Simulation summary

Task: estimate the PBEsol result for Al$_2$YSc$_3$N$_6$ in C2/m, No. 12.
Answer: mass per unit volume 4.590 g/cm³, average nearest-neighbour interatomic distance 2.102 angstrom, cell parameter a 9.859 angstrom, b lattice parameter 4.488 angstrom, length of lattice vector c 6.242 angstrom and β (conventional cell) 108.6 °

Task: estimate the PBEsol result for cubic FeBaO$_3$ in Pm-3m, No. 221 (ε$_{biax}$ = -1% in the (001) plane).
Answer: mass per unit volume 6.879 g/cm³, average nearest-neighbour interatomic distance 2.093 angstrom, shortest center-to-vertex distance in the Fe coordination polyhedron 1.926 angstrom, maximum distance from Fe to its first-shell neighbors 1.962 angstrom and ε$_{zz}$ (z normal to the (001) plane) 0.858 %
In the lab, unstrained FeBaO3 (perovskite type) shows a density of 6.303 g/cm³ (X-ray cell volume).

Q: What does PBE give for HfZr$_2$CN$_2$ in I4/mmm, No. 139?
A: The mass per unit volume is 9.033 g/cm³, the average nearest-neighbour interatomic distance is 2.294 angstrom, the cell parameter a is 3.259 angstrom, the length of lattice vector c is 13.88 angstrom and the average distance from the Zr site to its 6 nearest neighbors is 2.308 angstrom.

Task: estimate the PBEsol result for ZrSiTe in P4/nmm.
Answer: mass per unit volume 6.557 g/cm³, average nearest-neighbour interatomic distance 2.770 angstrom, cell parameter a 3.694 angstrom, length of lattice vector c 9.164 angstrom and average distance from the Te site to its 9 nearest neighbors 3.289 angstrom
As measured, it has a density of 6.309 g/cm³ (tetragonal, X-ray density from lattice parameters) and a = 3.7, c = 9.51 Å.

Q: What does PBEsol give for gadolinium monosulfide (GdS) in Fm-3m, No. 225 (remark: not the ground state)?
A: The mass per unit volume is 7.464 g/cm³, the average nearest-neighbour interatomic distance is 2.762 angstrom, the cell parameter a is 5.523 angstrom and the average distance from the Gd site to its 6 nearest neighbors is 2.762 angstrom.
When it is measured, the density is 7.26 g/cm³ (cubic) and a = 5.56 Å.

Task: estimate the PBE result for Al4Ga2PNAs4 in C222.
Answer: mass per unit volume 4.032 g/cm³, average nearest-neighbour interatomic distance 2.260 angstrom, cell parameter a 5.483 angstrom, b lattice parameter 16.21 angstrom, length of lattice vector c 5.486 angstrom and average Al-site bond length (first coordination sphere) 2.011 angstrom

Q: What does PBE+D3(BJ) give for 2H β-gallium selenide?
A: The mass per unit volume is 5.007 g/cm³, the average nearest-neighbour interatomic distance is 2.467 angstrom, the cell parameter a is 3.777 angstrom, the length of lattice vector c is 15.97 angstrom and the average distance from the Se site to its 3 nearest neighbors is 2.482 angstrom.
When it is measured, the density is 5.03 g/cm³ (hexagonal) and a = 3.755 Å (β (GaS type), β assignment uncertain).

Task: estimate the r2SCAN result for Zr3TiO6Te2 in Pm.
Answer: mass per unit volume 5.522 g/cm³, average nearest-neighbour interatomic distance 2.136 angstrom, cell parameter a 6.143 angstrom, b lattice parameter 3.622 angstrom, length of lattice vector c 9.128 angstrom and β (conventional cell) 95.20 °